Q: What does HSE06+D3 give for Cu3SF (space group Pbcm)?
A: The formation energy from the elements is -0.6 eV atom⁻¹.

Q: What does r2SCAN+rVV10 give for Be₂ZnS₃ (space group I4/mmm, #139)?
A: The calculated minimum direct band gap is 2.68 eV.

Task: estimate the r²SCAN result for Mg₄Si (space group R3̄m, #166).
Answer: mass density 1.86 g/cm3, energy above the convex hull of competing phases 134 meV per atom, cohesive energy per atom 2.29 eV atom⁻¹ and N(EF) 0.24 per eV per atom

Task: estimate the HSE result for Rb5Zr4F21 (space group P21).
Answer: calculated bandgap energy 8.2 eV

Task: estimate the r2SCAN+rVV10 result for BiRhRuO6 (space group P1).
Answer: formation energy from the elements -1.1 eV atom⁻¹

Task: estimate the r2SCAN+rVV10 result for Sr₃As₄O₁₂I₂ (space group R3̄, #148).
Answer: volume 17 Å^3/atom

Measurements on Fe2O3 (R-3c) find a saturation moment per atom of 0.002 μB (α (hematite), in a saturating field, along perpendicular to [111], weak ferromagnetic moment of canted antiferromagnet).
Task: estimate the r2SCAN+U result for hematite (Fe₂O₃).
Answer: magnetic moment per atom 0.0 μ_B/atom

When Bi2O3 (monoclinic, P21/c) is measured, the formation enthalpy is -574 kJ/mol, or -1.19 eV/atom (298 K).
Q: What does r2SCAN+rVV10 give for Bi₂O₃ (space group P4₁2₁2, #92)?
A: The formation energy from the elements is -1.3 eV atom⁻¹.

Task: estimate the r²SCAN result for V₂BaSb₂ (space group Pm, #6).
Answer: formation energy from the elements -0.6 eV atom⁻¹

Q: What does r2SCAN+rVV10 give for AlNaGe₂Se₂ (space group R3m, #160)?
A: The bulk modulus is 35 GPa.

Task: estimate the HSE result for Al₂MnLa₂SrO₉ (space group I4/mmm, #139).
Answer: formation energy from the elements -3.0 eV atom⁻¹

Q: What does r²SCAN give for Mo₃AlO₆ (space group Pna2₁, #33)?
A: The formation energy from the elements is -2.1 eV atom⁻¹.

Q: What does the RPA on the volume (on r2SCAN's orbitals) give for Be₁₇Tc₂ (space group R3̄m, #166)?
A: The RPA equilibrium volume is 8.34 Å^3/atom.

Q: What does r²SCAN give for HfSi2N4 (space group C2/c)?
A: The mass density is 6.23 g/cm3, the energy above the convex hull of competing phases is 77 meV per atom and the cohesive energy per atom is 6.38 eV atom⁻¹.

Task: estimate the r²SCAN result for Ir₄CoMn₃ (space group P3̄m1, #164).
Answer: shear modulus 119 GPa and Young's modulus 303 GPa

Q: What does r²SCAN give for RuInSr₃O₆ (space group R3̄c, #167)?
A: The volume is 14 Å^3/atom.

Q: What does r2SCAN+rVV10 give for VSnPt₂Se₆ (space group P1, #1)?
A: The magnetic moment per atom is 0.0 μ_B/atom.

Task: estimate the r²SCAN result for Sr2LaGaS5 (space group Pna21).
Answer: mass density 4.09 g/cm3, energy above the convex hull of competing phases 84 meV per atom and cohesive energy per atom 4.77 eV atom⁻¹

Task: estimate the r²SCAN result for Be₃SiB₂ (space group P4₂/nmc, #137).
Answer: volume 9 Å^3/atom

Q: What does r2SCAN+U give for Ce₂NaCl₆ (space group P4₂/m, #84) (remark: the magnetic order is undecided)?
A: The largest atom-resolved magnetic moment is 1.36 μ_B, the saturation magnetic polarisation Js is 0.16 T and the energy by which FM order is favored over the best competing order is 0.0 meV per magnetic atom.

In experiments on Bi2Se3 (R-3m), the density is 7.5 g/cm³.
Q: What does r2SCAN+D4 give for Bi₂Se₃ (space group C2/m, #12)?
A: The mass density is 7.44 g/cm3 and the energy above the convex hull of competing phases is 63 meV per atom.

Experiment gives CaTe (Fm-3m) an optical gap of 4.1 eV.
Task: estimate the HSE result for rock-salt CaTe.
Answer: calculated bandgap energy 2.3 eV

Task: estimate the r²SCAN result for Ag2AlSn3Ge3 (space group Cmcm).
Answer: volume 25 Å^3/atom

Q: What does r²SCAN give for Ni₂Mn₃N (space group P4₁32, #213)?
A: The mass density is 7.45 g/cm3, the energy above the convex hull of competing phases is 98 meV per atom, the cohesive energy per atom is 4.27 eV atom⁻¹ and the N(EF) is 0.51 per eV per atom.